Computed values

At the DFT (PBEsol) level, Al substituting for Ni (site 2 of 3) in MnFe5PdNi3 (space group P4mm) (16.7% Al) (remark: doubtful) shows a density of states within about 0.4 eV of the Fermi level of 0.934 states/eV per atom, a spin polarisation near the Fermi level of -18.82 %, a net spin moment of the cell of 23.12 μB and a largest spin moment on one atom of 2.705 μB.
According to r2SCAN meta-GGA, MgZnAl intermetallic (space group P-62m) has a density of states within about 0.4 eV of the Fermi level of 0.316 states/eV per atom.
At the r2SCAN+D3(BJ)-ATM level, Lu substituting for Sc (next to 2 Cu and 10 Si) in Sc2CuSi3 (space group Fmmm) (1 in 12) shows a density of states within about 0.4 eV of the Fermi level of 0.321 states/eV per atom.
According to r2SCAN meta-GGA, V4MoCr3 (space group Pmmm) has a density of states within about 0.4 eV of the Fermi level of 0.960 states/eV per atom.
At the r2SCAN meta-GGA level, Y2Au2Sn intermetallic (space group P42/mnm) shows a density of states within about 0.4 eV of the Fermi level of 0.425 states/eV per atom.
According to HSE12, Au7CdInGa2 intermetallic (space group C2) has a density of states within about 0.4 eV of the Fermi level of 0.239 states/eV per atom.
According to r2SCAN meta-GGA, a neutral Y self-interstitial in yttrium platinum phosphide (YPt3P) (space group Pm) (30-atom simulation cell) has a density of states within about 0.4 eV of the Fermi level of 0.374 states/eV per atom.
At the HSE06 hybrid DFT level, a neutral H interstitial defect in barium scandium titanium oxide (Ba2ScTiO6) (space group Fm-3m) (30-atom simulation cell) shows a density of states within about 0.4 eV of the Fermi level of 0.193 states/eV per atom, a spin polarisation near the Fermi level of -81.67 %, a net spin moment of the cell of 2 μB and a largest spin moment on one atom of 0.319 μB.
According to DFT (PBEsol), Ga on the B site in calcium nickel boride (CaNi4B) (space group P6/mmm) (1-in-6 replacement) has a density of states within about 0.4 eV of the Fermi level of 0.870 states/eV per atom.
According to HSE12, neutral Pt on the Zr site in Zr2V3Pt intermetallic (space group P63/mmc) (36-atom simulation cell) has a density of states within about 0.4 eV of the Fermi level of 0.521 states/eV per atom.
According to r2SCAN meta-GGA, a neutral He interstitial defect in CoNi2Ga6 intermetallic (space group P-3m1) (36-atom simulation cell) (remark: doubtful: the cell's symmetry or starting geometry may have kept it from a lower structure) has a density of states within about 0.4 eV of the Fermi level of 0.442 states/eV per atom.
According to DFT-LDA, ZnPt20Ag15 intermetallic (space group Cm) has a density of states within about 0.4 eV of the Fermi level of 0.805 states/eV per atom.
At the HSE06 hybrid DFT level, Y6As5Bi (space group C2/m) shows a density of states within about 0.4 eV of the Fermi level of 0.082 states/eV per atom.
At the SOGGA11 level, a neutral Hf self-interstitial in hafnium telluride (HfTe) (space group P-6m2) (36-atom simulation cell) shows a density of states within about 0.4 eV of the Fermi level of 0.359 states/eV per atom.
According to r2SCAN meta-GGA, a neutral Ar interstitial defect in YZrZn intermetallic (space group Cmcm) (36-atom simulation cell) has a density of states within about 0.4 eV of the Fermi level of 0.701 states/eV per atom.
According to vdW-DF-C09, Cl on the Se site (site 4 of 4) in W3TaS4Se4 (space group Cm) (1-in-8 replacement) has a density of states within about 0.4 eV of the Fermi level of 0.180 states/eV per atom.
At the GAM level, a neutral vacant Si site (site 2 of 4) in cobalt nickel silicide (Co3Ni3Si4) (space group Pmm2) (30-atom simulation cell) shows a density of states within about 0.4 eV of the Fermi level of 0.812 states/eV per atom, a spin polarisation near the Fermi level of -39.05 %, a net spin moment of the cell of 9.483 μB and a largest spin moment on one atom of 1.304 μB.
According to r2SCAN+D3(BJ)-ATM+SOC, HfNbZn2 intermetallic (space group P4/mmm) has a density of states within about 0.4 eV of the Fermi level of 0.563 states/eV per atom.
At the SCAN level, Zr3Sc3Sn2 (space group Fmmm) shows a density of states within about 0.4 eV of the Fermi level of 1.170 states/eV per atom.
At the optPBE-vdW level, Co2Pd (space group P-62m) shows a density of states within about 0.4 eV of the Fermi level of 1.016 states/eV per atom, a spin polarisation near the Fermi level of -72.65 % and a largest spin moment on one atom of 1.808 μB.
At the DFT (PBEsol) level, neutral Rh on the Al site (next to 8 Rh) in Rh3PtAl4 intermetallic (space group P4/mmm) (32-atom simulation cell) shows a density of states within about 0.4 eV of the Fermi level of 0.436 states/eV per atom.
According to DFT (PBEsol), Ti4Nb4Rh intermetallic (space group I4/mmm) has a density of states within about 0.4 eV of the Fermi level of 1.330 states/eV per atom.
According to r2SCAN meta-GGA, Li on the Mn site in cesium manganese arsenide (CsMnAs) (space group P4/nmm) (1-in-8 replacement) (remark: doubtful: the cell's symmetry or starting geometry may have kept it from a lower structure) has a density of states within about 0.4 eV of the Fermi level of 0.403 states/eV per atom, a spin polarisation near the Fermi level of 24.95 % and a net spin moment of the cell of 3.927 μB.
According to DFT (PBEsol), Sb on the Ti site in FeB-type TiSi (1-in-16 replacement) has a density of states within about 0.4 eV of the Fermi level of 0.482 states/eV per atom.
According to DFT (PBEsol), fct PtFe has a density of states within about 0.4 eV of the Fermi level of 0.782 states/eV per atom, a spin polarisation near the Fermi level of -28.96 % and a largest spin moment on one atom of 2.925 μB. Experimentally, it has an ordered moment of 2.8 μB (for Fe, by neutron diffraction, on a bulk sample).
According to r2SCAN meta-GGA, a neutral Ga self-interstitial in SrAg3Ga intermetallic (space group I4mm) (25-atom simulation cell) has a density of states within about 0.4 eV of the Fermi level of 0.389 states/eV per atom.
According to DFT-LDA, a neutral vacant S site (site 3 of 4) in niobium tungsten vanadium sulfide (Nb2WVS8) (space group Pmm2) (24-atom simulation cell) has a density of states within about 0.4 eV of the Fermi level of 0.594 states/eV per atom.
According to r2SCAN meta-GGA, zirconium nickel copper silicide (ZrNiCuSi2) (space group I-4m2) has a density of states within about 0.4 eV of the Fermi level of 0.286 states/eV per atom.
According to rMS-RPBEl, a neutral vacant In site (site 2 of 4) in CaY2In9 intermetallic (space group P4/mmm) (24-atom simulation cell) (remark: doubtful) has a density of states within about 0.4 eV of the Fermi level of 0.480 states/eV per atom.
At the WC level, hafnium titanium phosphide (HfTiP) (space group P31m) shows a density of states within about 0.4 eV of the Fermi level of 0.822 states/eV per atom.
At the DFT (PBEsol) level, Ag8Cu4Al15In intermetallic (space group R3m) shows a density of states within about 0.4 eV of the Fermi level of 0.344 states/eV per atom.
At the DFT-LDA level, O on the C site (site 2 of 8) in hafnium tantalum niobium carbide (Hf3Ta4NbC8) (space group Cm) (1-in-24 replacement) shows a density of states within about 0.4 eV of the Fermi level of 0.275 states/eV per atom.